First-principles data

Q: What does r2SCAN give for orthorhombic SrCa$_2$Pd in Cmcm, #63?
A: The reflectance at a wavelength of 450 nm is 47 %, the reflectance at a wavelength of 550 nm is 64 %, the reflectance at a wavelength of 633 nm is 70 % and the reflectance at a wavelength of 650 nm is 70 %.

Q: What does r2SCAN+rVV10 give for trigonal Ti$_2$CTe$_2$ in P-3m1, #164?
A: The product of resistivity and electron mean free path along the least favourable axis is 44.9 ×10⁻¹⁶ Ω m².

Q: What does r2SCAN give for elpasolite Cs2KLuF6?
A: The energy above the convex hull is 0.0 meV/atom, the cohesive energy E$_c$ is 4.77 eV atom⁻¹ and the D$_{calc}$ is 4.80 g/cm3.

Task: estimate the HSE06 result for hexagonal InTe (indium monotelluride) in P-6m2, #187.
Answer: computed band-gap energy 1.02 eV
As measured, InTe (tetragonal TlSe-type, I4/mcm) has a band gap of 0.4 eV (77 K, scanning tunnelling spectroscopy).

Q: What does r2SCAN give for monoclinic La$_3$NiRh in C2/m, #12?
A: The Rh 4d orbital occupancy per atom is 8.3 and the DOS-weighted average of E − E$_F$ over occupied Rh 4d states is -2.83 eV.

Task: estimate the r2SCAN result for La3Ir2Ge7 in Cmmm.
Answer: Ge 4s orbital occupancy per atom 1.4, DOS-weighted average of E − E$_F$ over occupied Ge 4s states -8.55 eV, Ge 4p orbital occupancy per atom 2.6 and DOS-weighted average of E − E$_F$ over occupied Ge 4p states -3.07 eV

Q: What does r2SCAN + SOC give for monoclinic TlBeInF$_4$ in P2$_1$/m, #11?
A: The r2SCAN band gap with spin-orbit coupling is 1.95 eV.

Task: estimate the r2SCAN result for monoclinic Cs$_2$Rb$_3$PuO$_6$ in C2/m, #12.
Answer: computed band-gap energy 2.30 eV